- cubic TaC: revPBE volume per atom 11.3 Å^3/atom [experiment: volume = 11.04 Å³/atom (diffraction)]
- delta-WN (P-6m2, hexagonal): r2SCAN volume per atom 10.3 Å^3/atom [experiment: volume = 10.23 Å³/atom (diffraction)]
- cubic F4 Hg1 Mn1 (P-43m, cubic): MACE-MPA-0 (machine-learned potential) volume per atom 19.4 Å^3/atom
- rhombohedral O6 Sc1 Y3 (R3, rhombohedral), under biaxial strain of +0.5% in the (10-10) plane: PET-OMAD-S (machine-learned potential) volume per atom 13.6 Å^3/atom
- hexagonal MnNiGe (P63/mmc): SevenNet-l3i5 (machine-learned potential) volume per atom 12.5 Å^3/atom
- trigonal Cu1 In2 (P-3m1, trigonal): PBEsol volume per atom 20.0 Å^3/atom
- monoclinic Si4 Ti3 Zr1 (Pm, monoclinic): LDA volume per atom 15.0 Å^3/atom
- monoclinic Cu3 Ni2 (C2/m, monoclinic), under biaxial strain of -4.5% in the (001) plane: EAM (force field) volume per atom 11.2 Å^3/atom